DFT results

Q: What does r2SCAN+rVV10 give for Ba3SbI3 (space group R3c)?
A: The magnetization M is 0.0 Bohr magnetons per atom.

Task: estimate the the learned potential PET-MAD result for tetragonal Ca1 F2 La2 S3 (space group P4/nmm).
Answer: ΔE$_{MLIP}$ (lowest alternative structure found minus the crystal, each at its MLIP-relaxed geometry) 10 meV/atom

Q: What does r2SCAN+rVV10 give for Pd2Ag4Au3 (space group C2/m)?
A: The computed band-gap energy is 0.0 eV.

Q: What does VASP (PBEsol with hybrid band edges) give for MoTe2, doped with 10^20.35 cm⁻³ Nb, grown at 800 °C with anion share 0.6 and 10^−4 bar of hydrogen, annealed at 675 °C?
A: The log10 of the free hole concentration p in cm⁻³ is 19.92, the acceptor binding energy is 0.110 eV, the log₁₀ solid solubility (cm⁻³) is 20.88 and the supersaturation of the dopant is -0.272 eV.

Task: estimate the DFT-r2SCAN result for orthorhombic K2 O2 Sn1 (space group P2$_1$2$_1$2$_1$).
Answer: magnetization M 0.0 Bohr magnetons per atom

Task: estimate the DD-r2SCANH with spin-orbit coupling result for M'-YTaO$_4$.
Answer: computed band-gap energy 6.6 eV
Experimentally, YTaO4 (P2/c) has an optical gap of 5.1 eV (at an unstated temperature, from absorption and luminescence, on a powder).

Task: estimate the DFT code (r2SCAN) result for GaAs with 35% AlAs, doped with 10^16.4 cm⁻³ Zn, grown at 675 °C with anion share 0.6 and 10^−1 bar of hydrogen, annealed at 400 °C.
Answer: log10 of the free hole concentration p in cm⁻³ 16.39, acceptor binding energy 0.0438 eV and supersaturation of the dopant -1.25 eV

Q: What does DFT-r2SCAN give for NaReN2 (space group P63/mmc)?
A: The shear modulus is 119 GPa and the modulus of elasticity in tension is 298 GPa.

Q: What does DFT-HSE06 give for monoclinic Br3 Rh1 (space group C2/m)?
A: The computed lowest direct bandgap is 2.64 eV.

Q: What does DFT-r2SCAN give for MgNbN2 (space group C2/m)?
A: The formation energy per atom is -1.2 eV/atom.

Task: estimate the r2SCAN+U result for trigonal Cu1 K1 Mn2 O6 (space group P$\bar{3}$1m).
Answer: formation energy per atom -1.7 eV/atom

Q: What does DFT-r2SCAN give for tetragonal Be3 Cu2 Ge1 Ni2 (space group P4/mmm)?
A: The formation energy per atom is -0.2 eV/atom.

Q: What does r2SCAN+rVV10 give for GaZrS2 (space group R-3m)?
A: The mean atomic volume is 20 Å^3/atom.

Task: estimate the DFT-r2SCAN result for tetragonal Bi1 Ni4 Sn1(001) surface (space group I4/mmm) (spin-restricted).
Answer: γ$_{surf}$ 0.1 J m⁻²

Task: estimate the DFT-r2SCAN result for orthorhombic Ag1 Y2(010) surface (space group Pnma).
Answer: γ$_{surf}$ 1.1 J m⁻²

Q: What does HSE06 configuration-coordinate curves, with band edges from PBE+U shifted to HSE06 give for Sr in 10 nm of Ga20In16N36?
A: The activation energy for electron capture is 0.151 eV.

Task: estimate the DFT-r2SCAN result for orthorhombic Ni1 Ra1 Si1 (space group Cmce).
Answer: mean atomic volume 26 Å^3/atom

Q: What does DFT-r2SCAN give for the (210) surface of OsAl (space group Pm-3m)?
A: The γ$_{surf}$ is 2.8 J m⁻².

Q: What does r2SCAN+rVV10 give for hexagonal Cu1 Si1 Sr1 (space group P6$_3$/mmc)?
A: The formation energy per atom is -0.4 eV/atom.

Q: What does vdW-DF-cx give for trigonal I1 In1 La1 (space group P$\bar{3}$m1)?
A: The magnetization M is 0.0 Bohr magnetons per atom.

Q: What does VASP (PBEsol with hybrid band edges) give for a crystal of CuI grown at anion share 0.9 and a temperature of 350 °C, with lithium doping of 10^15.1 per cm³?
A: The log10 of the free hole concentration p in cm⁻³ is 19.34, the acceptor binding energy is 0.150 eV, the log₁₀ solid solubility (cm⁻³) is 21.44 and the supersaturation of the dopant is -0.784 eV.

Task: estimate the DFT-PBE result for tetragonal Ba1 Ge1 Ru1 (space group P4/nmm).
Answer: formation energy per atom -0.4 eV/atom

Q: What does DFT-r2SCAN give for monoclinic Ge3 Nb2 Ti3 (space group C2/m)?
A: The formation energy per atom is -0.7 eV/atom.

Task: estimate the r2SCAN+rVV10 result for rhombohedral Cl1 Gd1 H1 (space group R$\bar{3}$m).
Answer: ρ 5.63 g/cc, E$_{hull}$ (compound itself excluded from the hull) -55 meV/atom, cohesive energy 4.30 eV/atom and DOS(E$_F$) 0.13 per eV per atom

Task: estimate the r2SCAN+rVV10 result for monoclinic Cl5 Dy1 Na2 (space group P2$_1$/c).
Answer: mean atomic volume 27 Å^3/atom

Q: What does r2SCAN+rVV10 give for rhombohedral Br6 Cd2 Hg1 (space group R$\bar{3}$m)?
A: The ρ is 5.76 g/cc and the cohesive energy is 2.24 eV/atom.

Q: What does DFT-PBE give for the high-k/metal gate stack of HfN over 2.4 nm HfO$_2$ over 0.7 nm SiO$_2$ with 3 N incorporated in the oxygen plane?
A: The work of separation is 7.95 J m⁻².

Q: What does DFT-r2SCAN give for monoclinic As1 S1 Y1 (space group P2$_1$/m) (spin-restricted)?
A: The formation energy per atom is -1.8 eV/atom.

Q: What does our DFT code (PBEsol) give for TiN: the TiN(001) surface with 1 Cl and 2 O added, and 1 N removed, structure 7de730?
A: The energy relative to the starting structure is 0.58 eV.

Task: estimate the VASP (PBEsol, Makov-Payne) result for Si-doped AlGaN (75% Al, [Si] = 10^19 cm⁻³) grown at 750 °C with Δμ(N) = −1 eV.
Answer: log₁₀ of the free-electron density n$_e$ in cm⁻³ 18.23, log10 fixed negative charge concentration (cm⁻³) 17.35 and supersaturation of the n-type dopant 0.392 eV

Q: What does DFT-r2SCAN give for tetragonal Al4 Ni5 Si6 (space group I$\bar{4}$) (spin-restricted)?
A: The mean atomic volume is 14 Å^3/atom.

Q: What does DFT-PBEsol give for tetragonal Br2 Pd2 S1 (space group I4$_1$/amd)?
A: The ρ is 4.68 g/cc.